First-principles data

Measurements on Ti3Al (P63/mmc) find a volume of 16.72 Å³/atom (300 K, diffraction).
Q: What does revTPSS give for L12 trititanium aluminide (space group Pm-3m, #221)?
A: The volume is 16 Å³/atom.

Q: What does WC give for MgSe (magnesium selenide) (space group P4_2/mnm, #136)?
A: The volume is 27 Å³/atom.

Task: estimate the DFT (LDA) result for Hf3O8Sn (space group P-43m, #215).
Answer: volume 11 Å³/atom

Q: What does MS-B86bl give for NbPt2Zn (space group P4/mmm, #123)?
A: The volume is 15 Å³/atom.

Task: estimate the SevenNet-0 (machine-learned potential) result for NaGaSeTe (space group I212121).
Answer: volume 31 Å³/atom

Task: estimate the DFT-HSE06 result for Ga2NP (space group P4/mmm, #123) ((001) in-plane biaxial strain of +2.4%).
Answer: volume 14 Å³/atom

Q: What does rSCAN give for AlMo2Sb3 (space group P-4m2, #115)?
A: The volume is 20 Å³/atom.

Task: estimate the SCAN result for CHf2InZr (space group P4/mmm, #123).
Answer: volume 18 Å³/atom

Task: estimate the r2SCAN+D3(BJ)-ATM result for stannite-type CuInS4Zn2.
Answer: volume 20 Å³/atom

Task: estimate the DFT-r2SCAN result for Eu10MgCd (space group I4/mmm).
Answer: volume 39 Å³/atom

Experimentally, KNO3 (R3m) has a volume of 15.04 Å³/atom (123 K, diffraction).
Task: estimate the DFT-r2SCAN result for KNO3 (potassium nitrate) (space group Pmmn, #59).
Answer: volume 14 Å³/atom

Q: What does DFT-PBEsol give for AgAu2CaZn2 (space group P-3m1, #164)?
A: The volume is 18 Å³/atom.

In experiments on MgTe2 (Pa-3), the volume is 28.89 Å³/atom (diffraction).
Q: What does DFT-r2SCAN give for MgTe2 (magnesium ditelluride) (space group I4/mcm, #140)?
A: The volume is 28 Å³/atom.

Q: What does DFT-PBEsol give for CuLaMg2 (space group F-43m, #216)?
A: The volume is 22 Å³/atom.

Task: estimate the DFT (LDA) result for AuInLiY (space group F-43m, #216).
Answer: volume 19 Å³/atom

Task: estimate the HSE06+D3(BJ) result for S5SeW3 (space group P3m1, #156).
Answer: volume 17 Å³/atom

Q: What does BEEF-vdW give for Ba2H4Pt (space group I4/mmm, #139)?
A: The volume is 18 Å³/atom.

As measured, CuGaSe2 (I-42d) has a volume of 21.76 Å³/atom (293 K, diffraction).
Q: What does DFT-PBEsol give for chalcopyrite CuGaSe2 (space group I-42d)?
A: The volume is 21 Å³/atom.

Task: estimate the AM05 result for B4TaTi (space group Pmmm, #47) ((1+1) SL).
Answer: volume 9 Å³/atom

Task: estimate the DFT-r2SCAN result for CaI2 (calcium iodide) (space group P-62m, #189).
Answer: volume 35 Å³/atom

Task: estimate the optB88-vdW result for KScSeTe (space group R3m, #160).
Answer: volume 29 Å³/atom

Task: estimate the DFT-HSE06 result for La2Ni2O3N (space group Fmmm).
Answer: volume 13 Å³/atom

Task: estimate the DFT-r2SCAN result for YScAuAg (space group P4mm).
Answer: volume 21 Å³/atom

Task: estimate the DFT-PBEsol result for ZnHgSeTe (space group P3m1) (+1.5% biaxial strain in the (001) plane).
Answer: volume 29 Å³/atom